## Ba3Pt4Al4 (Cmcm)
r2SCAN results
Al a-axis RMS displacement at 298 K: 0.104 Å
root mean square displacement (RMSD) of Al along the crystallographic b axis at 298 K: 0.116 Å
298 K rms displacement ⟨u_c²⟩^(1/2) of aluminum atoms: 0.119 Å

## Nd(OH)2Cl (P2_1/m)
r2SCAN results
volume: 13 Å3/atom
measured: volume = 12.58 Å³/atom (diffraction)